Calculated properties

Compound & Space group & Case & Functional & Remark & Result & experiment \\
\hline
tetragonal NiMg$_5$ & P4/mmm, No. 123 & - & OFR2 & - & volume 18.9 Å³ per atom & - \\
BaNi3Cu2 & P6/mmm & - & PBEsol & doubtful: two programs disagree under PBEsol & resistivity times mean free path, ρλ (along c) 21.00 10⁻¹⁶ Ω m² & - \\
rhombohedral ordered Mg$_{0.5}$Zn$_{0.5}$Se$_{0.75}$Te$_{0.25}$ & R3m, No. 160 & - & PBEsol & - & bulk modulus 51 GPa & - \\
tetragonal Bi$_3$Sn$_4$Cs & P4/mmm, No. 123 & - & PBEsol & - & volume 36.3 Å³ per atom & - \\
hexagonal AlAuCa & P$\bar{6}$2m, No. 189 & - & PBEsol & - & density of states within about 0.2 eV of the Fermi level 0.580 states/eV per atom; shear modulus (Hill average) 34.94 GPa; Young's modulus (Hill average) 90.43 GPa; elastic constant C11 110.8 GPa; elastic constant C12 50.54 GPa; elastic constant C13 52.89 GPa & - \\
CuInSnTe4 & I-4 & - & MACE-MPA-0 (machine-learned potential) & - & elastic constant C44 18.89 GPa; Poisson's ratio (Hill average) 0.271; longitudinal speed of sound in a polycrystal 2.741 km/s; transverse speed of sound in a polycrystal 1.536 km/s; elastic Debye temperature 157.2 K & - \\
monoclinic ScAg$_5$F$_8$ & C2/m, No. 12 & - & HSE06 & - & computed band gap 2.61 eV & - \\
2H-copper(I) gallium oxide & P6$_3$/mmc, No. 194 & - & TASK & - & computed smallest direct gap 2.618 eV & CuGaO2 (Pna21): band gap 1.47 eV (powder, diffuse reflectance absorption edge) \\
monoclinic Rb$_3$BAs$_2$ & C2/c, No. 15 & under 3 GPa & GW (G₀W₀@PBEsol) & - & computed smallest direct gap 2.953 eV & - \\
CuBS2 & I-42d & - & RS-DDH & - & computed smallest direct gap 2.697 eV & band gap 3.61 eV (powder, UV-Vis diffuse reflectance) \\
tetragonal ZnAg$_2$ & I4/mmm, No. 139 & +2.4% equibiaxial strain in (100), other strain components zero & MACE-MPA-0 (machine-learned potential) & without LO-TO splitting & highest zone-center phonon 132 cm⁻¹ & - \\
GaAlPAs & R3m & -1% uniaxial strain along [0001] & rSCAN & - & energy relative to the unstrained cell 1.047 meV/atom; uniaxial stress, positive in tension -1.540 GPa & - \\
HfCu2Al & P63/mmc & - & r2SCAN-L & - & density of states within about 0.2 eV of the Fermi level 0.331 states/eV per atom & - \\
rhombohedral Al$_3$InBAs$_5$ & R3m, No. 160 & - & r2SCAN & - & volume 22.2 Å³ per atom & - \\
tetragonal TaYSb & P4/nmm, No. 129 & in the YHfSb lattice & r2SCAN & - & resistivity times mean free path, ρλ (along c) 34.05 10⁻¹⁶ Ω m² & - \\
orthorhombic HfCdAg$_2$S$_2$Te$_2$ & Fmm2, No. 42 & - & HSE06 & - & computed band gap 1.37 eV & - \\
InAl2AsP2 & P3m1 & - & LDA & - & elastic constant C13 41.61 GPa; elastic constant C33 150.8 GPa; elastic constant C44 35.62 GPa; Poisson's ratio (Hill average) 0.276; Vickers hardness (empirical estimate) 6.158 GPa; longitudinal speed of sound in a polycrystal 5.901 km/s & - \\
coesite (silicon dioxide) & - & +2.4% equibiaxial strain in (100), other strain components zero & DD-r2SCANH & - & computed smallest direct gap 10.04 eV & unstrained SiO2 (P42/mnm): optical gap 8.75 eV (single crystal, 290 K, optical absorption threshold) \\
trigonal ordered Cs$_{0.5}$K$_{0.5}$AgTe & P$\bar{3}$m1, No. 164 & - & PBEsol & - & formation energy -0.62 eV per atom & - \\
rhombohedral MgTe (magnesium telluride) & R$\bar{3}$m, No. 166 & (0001) biaxial strain, ε = +0.5% & r2SCAN+D3(BJ) & - & volume 33.0 Å³ per atom & unstrained MgTe (P63mc): volume 32.42 Å³/atom (diffraction) \\
MoWO5 & Amm2 & - & PBEsol & - & bulk modulus 236 GPa & - \\
hexagonal Sn$_2$Ag & P6$_3$/mmc, No. 194 & in the AgIn$_2$ lattice & PBEsol & - & resistivity times mean free path, ρλ (along c) 9.702 10⁻¹⁶ Ω m² & - \\
trigonal AsP & P$\bar{3}$m1, No. 164 & under 6 GPa & TM & - & density of states within about 0.2 eV of the Fermi level 0.164 states/eV per atom; mean Fermi velocity 8.687 10⁵ m/s & - \\
orthorhombic ZnVNb$_4$ & Amm2, No. 38 & - & OFR2 & doubtful: it includes the strain energy of another functional's geometry & energy of mixing from V5Zn and Nb5Zn in the Cmmm structure 23.27 meV/atom & - \\